Simulation summary

monoclinic SiSn (C2/m); DFT-LDA; calculated VBM–CBM gap: 0.3 eV
monoclinic Sn3S2Se4 (C2/m), 56% unlike-species pairs, C2/m ordering; r²SCAN+rVV10; calculated VBM–CBM gap: 0.8 eV
rhombohedral antimony arsenide (R3m); r2SCAN meta-GGA; a: 4.068 Å; c lattice constant: 11.08 Å; crystallographic density Dx: 6.168 g/cm3; average nearest-neighbor distance: 2.729 Å; shortest bond length from As to its first coordination sphere: 2.729 Å; distance from As to its farthest first-shell neighbor: 2.729 Å; vs experiment: a = 4.066, c = 10.889 Å (single crystal, 295 K, single-crystal X-ray diffraction); SbAs (hexagonal, R-3m): density 6 g/cm³ (298 K)
BeFeCo2 (P4/mmm); PET-OMat-S (machine-learned potential); atomic volume: 10 Å^3/atom
cadmium chloride, 2D slab, isotropic in-plane strain of +1%; r2SCAN meta-GGA; energy difference ΔE with respect to the unstrained lattice: 0.427 meV per atom; average in-plane stress (tensile positive): 0.415 N/m
Al3FeCo2Ni2 (I4mm), -0.8% uniaxial strain along [100]; DFT (PBEsol); atomic volume: 11 Å^3/atom
Nb3Co3Ge2Si (P-62m); PET-OMat-S (machine-learned potential) (remark: without LO-TO splitting); highest optical phonon frequency at Γ: 369 cm^-1
tetragonal Mn6AuZnN2 (P4/mmm); SCAN; magnetization M: 1.9 μB per atom
tetragonal CdSnO2 (I4mm); PBEsol+D3(BJ); atomic volume: 17 Å^3/atom
Mg2CdZnO4 (P4mm); RPBE; hole effective mass (harmonic mean over directions): 0.741 m₀
orthorhombic SnGe3O8 (Cmmm), -1.2% [010] uniaxial strain; HSE06@PBE; calculated VBM–CBM gap: 3.0 eV
hexagonal Al2Nb (P6/mmm); DFT (PBEsol) (remark: without LO-TO splitting); highest optical phonon frequency at Γ: 390 cm^-1
tetragonal YScInN3 (I4mm), -2% (100) biaxial strain; DFT (PBE); c lattice constant: 13.88 Å; crystallographic density Dx: 6.269 g/cm3; average nearest-neighbor distance: 2.253 Å; shortest bond length from In to its first coordination sphere: 2.251 Å; distance from In to its farthest first-shell neighbor: 2.474 Å; strain component in the direction normal to (100): 1.176 %
tetragonal FeCo6Pt7 (P4/mmm), -1.5% (001) biaxial strain; EAM (force field); energy difference ΔE with respect to the unstrained lattice: 3.151 meV per atom; ⟨σ∥⟩ (tension positive): -2.688 GPa
cubic KSrHfBiO6 (F-43m), -0.75% (111) biaxial strain; DFT (PBE) (remark: doubtful); conduction-band effective mass: 0.36 m₀
rhombohedral InGa2AlO6 (R3), +2% strain along [0001], no Poisson relaxation; HSE06@PBE; calculated smallest direct gap: 3.903 eV